First-principles data

DFT-r2SCAN run on SrAg2In3 in C2/m, (010) surface finished: surface energy = 0.72 J/m^2
DFT-r2SCAN run on tetragonal VCo4Ga3 in I4/mmm, #139, (001) facet finished: surface energy = 2.22 J/m^2
DFT-r2SCAN run on rhombohedral LiLaSe2 in R-3m, #166, (0001) facet finished: ionization potential (IP) = 5.20 eV
DFT-r2SCAN run on matlockite-type BaBrF in P4/nmm finished: r2SCAN-BTE κ_l ∥ a at room temperature = 2.65 W/(m·K), phonon thermal conductivity along b at room temperature from r²SCAN Boltzmann transport calculations = 2.65 W/(m·K), c-axis phonon thermal conductivity κ_ph at room temperature (Boltzmann transport equation, r²SCAN meta-GGA) = 1.73 W/(m·K), cutoff MFP giving half of the total lattice thermal conductivity at room temperature by the BTE with the r2SCAN meta-GGA = 11.3 nm, directionally averaged lattice thermal conductivity κ_l at room temperature for a monoisotopic composition (Peierls–Boltzmann equation, r2SCAN) = 2.36 W/(m·K), relative weight of four-phonon processes in the scattering of heat-conducting phonons at room temperature (r2SCAN Boltzmann transport) = 14.9 %
strained cells' levels (r2SCAN, without spin-orbit coupling) run on tetragonal K2MgSnTe4 in I-42m, #121 finished: deformation potential constant for holes = 1.0 eV
r2SCAN+rVV10 run on Zn2GeSiP4 in I-4 finished: largest eigenvalue of κ_lat (r2SCAN, phonon BTE, T = 300 K) = 33.35 W/(m·K)
r2SCANh run on pyrochlore Nd2Sn2O7 finished: heat of formation = -2.80 eV atom⁻¹; vs lab value: formation enthalpy = -3061 kJ/mol (drop solution calorimetry with the oxides' enthalpies)
r2SCAN+rVV10 run on hexagonal CaIn2Sb2 in P6_3/mmc, #194 finished: crystallographic density D_x = 5.38 g/cm³, formation energy with respect to competing phases = -16 meV per atom, E_coh = 3.19 eV atom⁻¹, Fermi-level density of states = 0.03 per eV per atom